Calculated properties

r2SCAN meta-GGA gives Na2BeF4 (Fd-3m) an enthalpy of formation of -3.19 eV atom⁻¹.

r2SCAN meta-GGA predicts that F4FrGa (I41/a) has an enthalpy of formation of -2.92 eV atom⁻¹.

r2SCAN meta-GGA gives KTeF5 (Pnma) an enthalpy of formation of -2.57 eV atom⁻¹.

BEEF-vdW gives Be2CsNaP2 (P-3m1) an enthalpy of formation of -0.41 eV atom⁻¹.

r2SCAN+rVV10 predicts that Tl2CuRhCl6 (I4/m) has an enthalpy of formation of -1.00 eV atom⁻¹.

r2SCAN meta-GGA gives magnesium thioaluminate (R3m) an enthalpy of formation of -1.35 eV atom⁻¹.

HSE06+D3 predicts that Be2Al3As3I4 (C2221) has an enthalpy of formation of -0.56 eV atom⁻¹.

r2SCAN+rVV10 predicts that Sc6Pt8F3 (Pm-3m) has an enthalpy of formation of -0.84 eV atom⁻¹.

r2SCAN meta-GGA predicts that AlInS3 (I41/amd) has an enthalpy of formation of -0.98 eV atom⁻¹.

r2SCAN meta-GGA gives Al3Cu5In2O10 (P-1) an enthalpy of formation of -1.85 eV atom⁻¹.

DFT (PBE) predicts that BaPt2 (P6/mmm) has an enthalpy of formation of -0.75 eV atom⁻¹.

r2SCAN meta-GGA predicts that AcInGe (I41md) has an enthalpy of formation of -0.67 eV atom⁻¹.

r2SCAN meta-GGA predicts that CaRu2B2 (Fddd) has an enthalpy of formation of -0.40 eV atom⁻¹.

r2SCAN meta-GGA predicts that Al8CaHMn4 (I4/mmm) has an enthalpy of formation of -0.25 eV atom⁻¹.

DFT (PBE) predicts that B2 ScRh (Pm-3m) has an enthalpy of formation of -1.01 eV atom⁻¹. Measurements on it find a formation enthalpy of -189 kJ/mol, or -0.9794 eV/atom (powder, direct synthesis calorimetry).

r2SCAN meta-GGA gives AcCuSe2 (Cmc21) an enthalpy of formation of -1.54 eV atom⁻¹.

r2SCAN+rVV10 predicts that CdUO4 (Cmmm) has an enthalpy of formation of -2.68 eV atom⁻¹.

r2SCAN meta-GGA predicts that MgGa2O4 (R3m) has an enthalpy of formation of -2.36 eV atom⁻¹.

r2SCAN+rVV10 gives H3N3Th2 (Cm) an enthalpy of formation of -1.12 eV atom⁻¹.

r2SCAN+rVV10 gives plumbous iodide (P63/mmc) an enthalpy of formation of -0.65 eV atom⁻¹. Experiment gives PbI2 (trigonal, P-3m1) a formation enthalpy of -175.5 kJ/mol, or -0.6063 eV/atom (298 K).

r2SCAN+rVV10 gives ClPSr2 (Fd-3m) an enthalpy of formation of -1.98 eV atom⁻¹.

r2SCAN meta-GGA predicts that GaNd2Ni2 (Immm) has an enthalpy of formation of -0.46 eV atom⁻¹.

r2SCAN+rVV10 gives As2CsLiRu2 (P4mm) an enthalpy of formation of -0.47 eV atom⁻¹.

HSE06+D3 predicts that Ga2I3 (P21/c) has an enthalpy of formation of -0.46 eV atom⁻¹.